DFT results

Q: What does BLYP+D3(BJ) give for tetragonal ordered MgSn₀.₅Si₀.₅As₂ in No. 82 ((100) biaxial strain, ε = -2%)?
A: The effective mass of electrons is 0.11 m_0.

Task: estimate the RPA@r2SCAN result for CdSiAs2 in Cm (remark: doubtful: it includes the strain energy of another functional's geometry).
Answer: energy difference ΔE with respect to the I4̄2d ordered configuration 208.7 meV per atom

Task: estimate the HSE06 result for Sc2TaMn2 in Cmmm (remark: doubtful: it relaxed to a cell whose proportions differ from the given one's by over 8%).
Answer: magnetization M 1.20 μB/atom

Task: estimate the PET-OMat-S (machine-learned potential) result for rhombohedral AuCoO₂ in No. 166.
Answer: V/N 11.2 Å3/atom

Task: estimate the HSE12 result for rhombohedral Au₃Cu₂ in No. 166.
Answer: calculated Eg 0.00 eV

Task: estimate the r2SCAN result for hexagonal TiSiC₂ in No. 186 (+1.5% [112̄0] uniaxial strain, lateral dimensions fixed).
Answer: effective mass of electrons 0.70 m_0

Task: estimate the BEEF-vdW result for rhombohedral W₅Al₂C₃ in No. 166.
Answer: density of electronic states g(E) within roughly 0.2 eV on either side of the Fermi level 0.681 states/eV per atom

Q: What does r2SCAN give for InGa2Al3P6 in R3?
A: The V/N is 21.2 Å3/atom.

Task: estimate the MS-PBEl result for tetragonal Au₃Hg₄ in No. 139.
Answer: density of electronic states g(E) within roughly 0.2 eV on either side of the Fermi level 0.364 states/eV per atom

Task: estimate the HSE06 result for CdHg2ZnTe4 in R3m (on the lattice of MgHg2ZnTe4).
Answer: ⟨dNN⟩ 2.760 Å and average nearest-neighbor distance at the 4-coordinate Cd site 2.810 Å

Q: What does r2SCAN+rVV10 give for monoclinic GeSe₃ in No. 11?
A: The smallest first-neighbour distance of germanium is 2.611 Å and the distance from germanium to the furthest atom in its first coordination sphere is 3.046 Å.

Q: What does GW (G0W0 from r2SCAN) give for rhombohedral Rb₂KAg₃Sb₂ in No. 166?
A: The calculated lowest direct bandgap is 2.022 eV.

Task: estimate the PET-MAD-S 1.6 (machine-learned potential) result for rhombohedral In₄Ga₂AlP₇ in No. 160.
Answer: Hill-averaged shear modulus GH 36.86 GPa, polycrystalline Young's modulus (Hill) 94.01 GPa, single-crystal elastic constant C11 124.3 GPa, single-crystal elastic constant C12 46.01 GPa, single-crystal elastic constant C13 36.41 GPa and single-crystal elastic constant C33 141.7 GPa

Task: estimate the SevenNet-l3i5 (machine-learned potential) result for orthorhombic GaIn₅P₃Sb₃ in No. 25.
Answer: V/N 30.1 Å3/atom

Task: estimate the r2SCAN result for monoclinic RuPd₅ in No. 12 (+1.6% [100] uniaxial strain, lateral dimensions fixed).
Answer: density of electronic states g(E) within roughly 0.2 eV on either side of the Fermi level 1.573 states/eV per atom, strain energy 3.688 meV per atom and stress along the uniaxial loading direction (positive for tension) 4.895 GPa

Q: What does PBEsol give for Ga2Al3P5 in R3m?
A: The V/N is 20.3 Å3/atom.

Q: What does HSE06 give for In4BiTe3 in I4/mmm?
A: The calculated Eg is 0.00 eV.

Task: estimate the rVV10 result for triclinic C₁₆H₁₁N₃ in No. 2.
Answer: calculated Eg 1.70 eV

Q: What does r2SCAN+SOC give for trigonal Rh₂Ga₂Sn in No. 164?
A: The V/N is 16.9 Å3/atom.

Q: What does HSE06 give for orthorhombic PtSn₄ in No. 68 (ε_[100] = +0.5%, uniaxial)?
A: The V/N is 23.7 Å3/atom.
Experiment gives unstrained PtSn4 (Ccce) a volume of 23.39 Å³/atom (diffraction).

Q: What does SevenNet-l3i5 (machine-learned potential) give for cubic WCu₁₂ in No. 204?
A: The formation energy is 0.26 eV atom⁻¹.

Task: estimate the r2SCAN result for cubic Co₅NiS₈ in No. 216.
Answer: density of electronic states g(E) within roughly 0.4 eV on either side of the Fermi level 0.583 states/eV per atom

Q: What does LDA give for monoclinic CuAg₅Sn₂ in No. 6 (ε_[001] = -1%, uniaxial)?
A: The calculated Eg is 0.00 eV.

Q: What does PBEsol+SOC give for tetragonal BaPbUCoO₆ in No. 119?
A: The max. atomic spin moment ms is 0.801 μ_B and the maximum absolute local orbital moment is 0.642 μ_B.